- gold monosulfide (AuS) (space group C2/m): HSE06+D3(BJ) calculated smallest direct gap 1.968 eV
- carbon bisulfide (CS2) (space group P4_2/mnm), at 4 GPa: mBJ+SOC calculated smallest direct gap 2.954 eV
- Sn3Br4I2 (space group P-3m1), +2% biaxial strain in the (0001) plane: LDA calculated smallest direct gap 1.786 eV
- Xe (space group Fm-3m): LDA (VWN)+SOC calculated smallest direct gap 5.386 eV; vs experiment: Xe (fcc, Fm-3m): band gap 9.3 eV
- Sn3Br2I4 (space group P-3m1): GW (G0W0@r2SCAN) calculated smallest direct gap 2.753 eV
- KRbCd2Co2Cl12 (space group C2): HSE06 calculated smallest direct gap 3.521 eV
- K2BiSbO4 (space group C2): HSE06 calculated smallest direct gap 2.687 eV, hole mass (harmonic mean over directions) 1.520 m_e
- MgZn7O8 (space group Cm): mBJ calculated smallest direct gap 2.870 eV
- calcium metaantimonate (CaSb2O6) (space group P4/mmm): HSE06 calculated smallest direct gap 2.540 eV
- BeHg2Zn2S5 (space group C2221): HSE06 calculated smallest direct gap 1.779 eV
- Pb2TiO4 (space group I4/mmm), on the lattice of Ca2TiO4: PBEsol calculated smallest direct gap 0.897 eV
- In2Al3As3Sb2 (space group Imm2), +1.5% biaxial strain in the (001) plane: MS0 calculated smallest direct gap 0.739 eV
- SnPb5Se5Te (space group P3m1): HSE06 calculated smallest direct gap 0.688 eV
- tungsten tetrabromide oxide (WOBr4) (space group I4): HSE06 calculated smallest direct gap 1.797 eV
- GeSiO3 (space group Pm-3m): QSGW calculated smallest direct gap 4.000 eV, median energy of the optical transitions 7.786 eV
- NaLa2TlSe4 (space group P2/m): PBE0 calculated smallest direct gap 3.099 eV
- BaSrHgGe (space group F-43m), on the lattice of BaSrHgSn: r2SCAN+rVV10 calculated smallest direct gap 0.549 eV
- MgCd3S2Se2 (space group Fmm2): HSE06 calculated smallest direct gap 2.227 eV
- C6H5FN2 (space group P-1), at 3 GPa: rVV10 calculated smallest direct gap 3.280 eV
- orthorhombic-I hafnium(IV) oxide (space group Pbca), +3% shear strain between [001] and [010]: PBEsol calculated smallest direct gap 4.453 eV; vs experiment: unstrained HfO2 (monoclinic, P21/c): smallest direct gap 5.61 eV (powder, 300 K, diffuse reflectance)
- Li2CdSiTe4 (space group I-42m): HSE06 calculated smallest direct gap 2.118 eV
- BeMnSe2 (space group I-42d): RS-DDH calculated smallest direct gap 3.465 eV, largest spin moment on one atom 4.399 μB, median energy of the optical transitions 7.003 eV
- gallium sesquitelluride (Ga2Te3) (space group I4_1md): r2SCAN calculated smallest direct gap 1.444 eV
- La2SeO5 (space group Aem2): r2SCAN+D3(BJ) calculated smallest direct gap 3.926 eV